First-principles data

compound	symmetry	system	theory	remark	atomic volume [Å³/atom]	experimental value
Cd6ZnSTe6	Cm	-0.5% biaxial strain in the (100) plane	Stillinger-Weber (force field)	-	31.5	-
titanium arsenide (TiAs)	P63/mmc	(0001) plane strained biaxially by -2%	PET-OMat-S (machine-learned potential)	-	17.1	-
C4 Pd1 Pt1 Rb4	C2/m	-	GGA-PBEsol	-	25.7	-
Ca1 Ge1 Sb2 Zn1	P-6m2	-	rev-vdW-DF2	-	28.5	-
lead zirconate (PbZrO3)	P4mm	(100) plane strained biaxially by +2.4%	GGA-PBE	-	15.6	unstrained PbZrO3 (Pbam): volume = 14.25 Å³/atom (300 K, diffraction)
Al1 La2 O6 Ru1	P4/mmm	5 GPa	MACE-MPA-0 (machine-learned potential)	-	11.6	-
Ce1 Cu1 Gd1 O4	Cmcm	-	GGA-PBEsol	-	12.7	-
Al3 As2 P1	P3m1	-	GGA-PBEsol	-	22.1	-
TaVP2	Imm2	-	MACE-MPA-0 (machine-learned potential)	-	14.4	-
Au1 Bi2 Ga1	P4/mmm	-	vdW-DF-cx	-	24.2	-
cubic potassium hexafluorosilicate	-	-	SevenNet-0 (machine-learned potential)	-	15.7	volume = 14.99 Å³/atom (diffraction)
Mg2Zn5O7	R3m	-	GGA-PBE	-	12.3	-
Ge1 Ni6 Pt2 Si7	Pm	(001) plane strained biaxially by -3%	GGA-PBE	-	12.9	-
As1 B2 Ga2 Sb3	Pm	-	MACE-MPA-0 (machine-learned potential)	-	22.3	-
Ga1 Sb4 Y3	P3m1	8 GPa	PET-MAD-S 1.6 (machine-learned potential)	-	30.9	-
As1 Ca1 Cr2 P1	P3m1	4 GPa	LDA	doubtful	16.2	-
alpha-sodium hexafluoroarsenate	-	-	r²SCAN	-	12.0	-
Sb2O5	P21/c	+1.6% biaxial strain in the (100) plane	GGA-PBEsol	-	11.8	unstrained Sb2O5 (C2/c): volume = 11.37 Å³/atom (diffraction)
Ag2Hg	P6/mmm	-	PBE+D3(BJ)	-	18.5	-
ordered In0.5Ga0.5N	Cm	uniaxially strained by +1.5% along [010]	GFN1-xTB (tight binding)	-	15.0	-
Hf1 O6 Sr2 Ti1	Fm-3m	(111) plane strained biaxially by +2.4%	GGA-PBE	-	13.6	-
Mg2 Se3 Te3 Zn4	P3m1	-	RPBE+D3	-	27.1	-
As3 Ga2 In5 P4	R3m	(11-20) plane strained biaxially by +1%	GFN1-xTB (tight binding)	-	25.8	-
ordered Ta0.25Nb0.75P	C2	uniaxially strained by -0.5% along [100]	PET-OMat-S+D3(BJ) (machine-learned potential)	-	15.5	-